DFT results

- In2Ga2AsSb2P in Pm: LDA volume 26.9 Å³ per atom
- TiSi3C4 in Pmm2: HSE volume 10.9 Å³ per atom
- AgZnPO4 in I-4, (001) in-plane biaxial strain of +1.6%: r²SCAN+D3(BJ) volume 14.0 Å³ per atom [measured: unstrained AgZnPO4 (P21/c): volume 14.08 Å³/atom (296 K, diffraction)]
- wurtzite GaAs in P63mc, -1.5% biaxial strain in the (11-20) plane: r²SCAN+D3(BJ)-ATM volume 22.0 Å³ per atom [measured: unstrained GaAs (F-43m): volume 22.59 Å³/atom (diffraction)]
- AgZnSbO4 in I-4: HSE volume 17.1 Å³ per atom
- TaVCN in P6_3mc: GGA-PBEsol volume 9.9 Å³ per atom
- InGaAlSb3 (indium gallium aluminum antimonide) in Cc: LDA volume 29.8 Å³ per atom
- AlBN2 in P-4m2: GGA-PBEsol volume 8.1 Å³ per atom
- BeZnGe2As4 in I-4: HSE volume 21.2 Å³ per atom
- HgZn3Te4 (mercury zinc telluride) in Pmm2: GGA-PBEsol volume 29.4 Å³ per atom
- Cu2CdGeTe2Se2 in C2: BLYP+D3(BJ) volume 26.2 Å³ per atom
- LaLuCN2O2 in P3m1: GGA-PBEsol volume 14.6 Å³ per atom
- Sn5Si7 (tin silicide) in Cm, at 1.5 gigapascals: LDA volume 25.6 Å³ per atom
- 9R-ZnS: LDA volume 18.7 Å³ per atom [measured: ZnS (4-layer polytype, P63mc): volume 19.81 Å³/atom (diffraction)]
- MgCd2ZnO4 (magnesium cadmium zinc oxide) in Pmm2: GGA-PBEsol volume 13.8 Å³ per atom
- Sr2AlNbO6 (strontium aluminum niobium oxide) in I4/m, ε_[110] = -1.2%, uniaxial: r²SCAN (remark: doubtful) volume 11.7 Å³ per atom
- zinc-blende CdTe in F-43m, ε_[110] = -0.8%, uniaxial: HSE volume 35.2 Å³ per atom [measured: unstrained CdTe (F-43m): volume 34.01 Å³/atom (diffraction)]
- Dy2ScInO in P4/mmm: r²SCAN volume 20.9 Å³ per atom
- Mg2SnSiN4 in I-4: mBEEF volume 12.1 Å³ per atom
- LiCuIn2Te4 (lithium copper indium telluride) in I-4: GGA-PBEsol volume 30.8 Å³ per atom
- SnGe2Si5 in Pmm2: r²SCAN+SOC volume 22.4 Å³ per atom
- Hg2GeSnBi4 in I-4: r²SCAN+SOC volume 37.2 Å³ per atom
- TaOs2In in Fm-3m: GGA-PBEsol volume 16.0 Å³ per atom
- ZrReS4 (zirconium rhenium sulfide) in Cm: HSE06+D3(BJ) volume 18.2 Å³ per atom
- β-cristobalite SiO2 in I-42d: optB88-vdW volume 14.6 Å³ per atom [measured: SiO2 (P3221): volume 12.54 Å³/atom (diffraction)]
- ZnTl2Cl2 (zinc thallium chloride) in I4/mmm: r²SCAN volume 36.6 Å³ per atom
- ZrTaNb2N4 (zirconium tantalum niobium nitride) in P4mm: OFR2 volume 10.9 Å³ per atom
- MgZn3S4 (magnesium zinc sulfide) in C2/m: LDA volume 15.9 Å³ per atom
- Pb4HgTeSe4 in I4/m: GFN1-xTB (tight binding) volume 26.1 Å³ per atom
- beta-SeO2, (001) in-plane biaxial strain of -1.6%: optB88-vdW volume 14.2 Å³ per atom [measured: unstrained SeO2 (P42/mbc): volume 14.65 Å³/atom (173 K, diffraction)]
- AuGaSSe in I2_12_12_1: r²SCAN volume 22.7 Å³ per atom
- A15 Nb3Rh, (111) in-plane biaxial strain of +1%: GGA-PBEsol volume 16.8 Å³ per atom [measured: unstrained Nb3Rh (Pm-3n): volume 16.73 Å³/atom (diffraction)]